DFT results

| crystal | space group | case | observed | method | remark | result |
|---|---|---|---|---|---|---|
| TiHf2N | Immm | (010) face, 10.2-Å-thick slab | - | r²SCAN | - | mean density of states in a window of roughly ±0.2 eV centred on EF 0.639 states/eV per atom |
| Pt4V3Ta | Fmm2 | - | - | r2SCAN+D3(BJ) | - | mean density of states in a window of roughly ±0.4 eV centred on EF 0.875 states/eV per atom; formation energy referenced to the Pmma phases of VPt and TaPt 2.259 meV/atom |
| CoMgLi2F6 | R3 | Pb replacing Li (6-fold site), 1 of 8 replaced | - | LDA | - | total spin magnetic moment of the cell 11 μB; largest atomic spin magnetic moment 2.512 μB |
| Co3Ru3Mo2 | P-6m2 | Cr replacing Mo (site 2 of 2), 1 of 6 replaced | - | GGA-PBEsol | - | mean density of states in a window of roughly ±0.4 eV centred on EF 0.976 states/eV per atom |
| Ti3Se | Pm-3n | - | - | GGA-PBEsol | - | volume per atom 15 Å^3/atom |
| NiPtCo2Fe2 | P-3m1 | (11-20) face, 8.1-Å-thick slab | - | PET-OMat-S (machine-learned potential) | - | surface energy 2.0 J/m2 |
| KMgCl3 | P4/mbm | neutral Cl vacancy (4-fold site), 40-atom cell, from the pure elements | - | LDA | doubtful: it includes the strain energy of another functional's geometry | energy of formation 5.1 eV |
| Sn2TlBr5 | Fmmm | Cd replacing Tl, 1 of 4 replaced | - | HSE | - | theoretical largest eigenvalue gap in the neighborhood of the Fermi level 1.385 eV; theoretical E_gap (HOMO-LUMO) 1.039 eV; total spin magnetic moment of the cell 1 μB; largest atomic spin magnetic moment 0.441 μB |
| Mo2Ta5 | I4/mmm | (001) face, 11.4-Å-thick slab | - | PBEsol+DMFT | - | largest long-lived d-shell local moment in the paramagnetic state 0.023 μB; largest instantaneous d-electron local moment 1.722 μB; quasiparticle mass renormalization 1.021 |
| SnCs2Cl4Br2 | I4/mmm | I replacing Cl, 1 of 16 replaced | - | HSE | - | substitutional energy 0.9 eV |
| HgTl2GeTe4 | I-42m | - | volume = 30.85 Å³/atom (175 K, diffraction) | GGA-PBEsol | - | volume per atom 30 Å^3/atom |
| NiRb2Cl5 | I4mm | - | - | r²SCAN | - | directional harmonic mean hole mass ⟨1/mh*⟩⁻¹ 1.776 m0; largest atomic spin magnetic moment 0.853 μB |
| Pt8Ti | I4/mmm | - | - | rev-vdW-DF2 | - | mean density of states in a window of roughly ±0.4 eV centred on EF 0.836 states/eV per atom |
| C15 V2Ta | Fd-3m | Pb replacing Ta, 1 of 8 replaced | - | LDA | doubtful: it includes the strain energy of another functional's geometry | substitutional energy 1.4 eV |
| TiTe4 | P4/mcc | (110) face, 9.1-Å-thick slab | - | GGA-PBEsol | - | valence band maximum below the vacuum level 4.5 eV |
| SnAg2Au | I-4m2 | - | - | HISS | - | mean density of states in a window of roughly ±0.2 eV centred on EF 0.181 states/eV per atom; mean Fermi velocity ⟨vF⟩ 12.73 10⁵ m/s |
| SnAu2Sb2 | R-3m | (11-20) face, 8.2-Å-thick slab | - | HSE | - | theoretical band-gap energy 0.0 eV |
| L21 AlCo2Ti | - | Ru replacing Ti, 1 of 8 replaced | - | MS0 | doubtful: it includes the strain energy of another functional's geometry | substitutional energy 1.4 eV |
| In4ZnCdO8 | C2/m | neutral O vacancy (next to 3 In and 1 Zn), 28-atom host supercell | - | DD-RSH-CAM | - | theoretical largest eigenvalue gap in the neighborhood of the Fermi level 1.708 eV; theoretical E_gap (HOMO-LUMO) 1.708 eV |
| CoGeTe | Pbca | (001) face, 5.5-Å-thick slab | bulk CoGeTe (orthorhombic, Pbca): band gap = 0.6 eV (approximate) | HISS+SOC | - | theoretical lowest direct bandgap 1.026 eV |
| MoSr2BaN4 | Pmn21 | - | - | r²SCAN | - | a 8.163 Å; b 6.760 Å; cell parameter along the c axis 5.871 Å |
| Ru2Y4Mg3 | P2/m | (110) face, 3.4-Å-thick slab | - | r²SCAN | - | surface energy 1.1 J/m2 |
| Re2SSe3 | P-1 | atomically thin sheet, number of layers: 1 | - | HSE06+D3 | - | cleavage energy Ecl 0.3 J/m2 |
| NiPd2VGe2 | P-4m2 | - | - | MACE-MPA-0 (machine-learned potential) | doubtful: the cell is unstable against strain in DFT | G_VRH 26.04 GPa; VRH Young's modulus 73.38 GPa; C11 161.2 GPa; C12 126.5 GPa; C13 104.3 GPa; C33 217.7 GPa |
| Ir5Rh4 | I4/mmm | (100) surface, 12.1 Å film | - | GGA-PBEsol | - | E_vac − EF 4.9 eV |
| Pt2AuSn6 | P-31m | (10-10) surface, 5.8 Å film | - | SevenNet-l3i5 (machine-learned potential) | - | surface energy 0.8 J/m2 |
| Ga2AlIr6Ca6 | Immm | - | - | vdW-DF-C09 | - | mean density of states in a window of roughly ±0.4 eV centred on EF 0.489 states/eV per atom |
| SnInY4C2 | P-6m2 | (11-20) face, 7.1-Å-thick slab | - | GGA-PBEsol | - | surface energy 1.1 J/m2 |
| Ni3Pt4Co3Fe6 | Cmmm | Ag replacing Co (next to 8 Fe and 4 Pt), 1 of 6 replaced | - | SevenNet-l3i5 (machine-learned potential) | - | substitutional energy 0.4 eV |
| CuY3 | P4/mmm | (110) face, 4.9-Å-thick slab | - | GGA-PBEsol | - | E_vac − EF 2.9 eV |
| SnPt2GeSe2 | P21 | - | - | HSE | - | D_calc 10.50 g/cm³; mean distance to the closest neighbouring atom 2.525 Å; a 6.158 Å; b 6.128 Å; cell parameter along the c axis 6.201 Å; β (conventional cell) 91.61 degrees |
| MoTaSi | P-62m | Re replacing Mo, 1 of 9 replaced | - | GGA-PBEsol | - | substitutional energy -0.2 eV |